First-principles data

BaSrLaCa3 (I4/mmm)
functional: PET-OMat-S (machine-learned potential)
transverse wave speed c_T in a polycrystalline solid: 1.664 km/s
Debye temperature from elastic constants: 153.7 K

Zn3Se2Te (Imm2)
functional: SevenNet-0 (machine-learned potential)
remark: without LO-TO splitting
highest optical phonon frequency at Γ: 187 cm^-1

TiGe (P6_3/mmc)
functional: GGA-PBEsol
E_f: -0.47 eV per atom

AgPS (Pnma), at a pressure of 4.5 GPa
functional: HSE06 hybrid DFT
a-axis lattice constant: 11.83 Å
b-axis length: 3.437 Å
c-axis lattice parameter: 5.795 Å
density ρ: 4.819 g/cc
average nearest-neighbour interatomic distance: 2.163 Å
shortest Ag–X distance (X in the first shell): 2.385 Å

MnSnN2 (I-42d), on the lattice of ZnSnN2
functional: PET-OMat-S (machine-learned potential)
lowest q = 0 optical phonon frequency ν_opt (minus sign if imaginary): 127.9 cm^-1

ordered Zn0.75Cd0.25S (P6_3mc)
functional: r2SCAN meta-GGA
density ρ: 4.333 g/cc
average nearest-neighbour interatomic distance: 2.363 Å
a-axis lattice constant: 7.783 Å
c-axis lattice parameter: 6.383 Å
mean Cd–neighbor distance (4 nearest neighbors): 2.521 Å
mean Zn–neighbor distance (4 nearest neighbors): 2.345 Å

Ba2Ca2As2O (I4/mmm)
functional: GGA-PBEsol
average volume per atom: 26.1 Å³ per atom

L12 Au3Cu, -2% equibiaxial strain in (110)
functional: GGA-PBEsol
average volume per atom: 15.5 Å³ per atom
experiment: unstrained Au3Cu (Pm-3m): volume 17.07 Å³/atom (diffraction)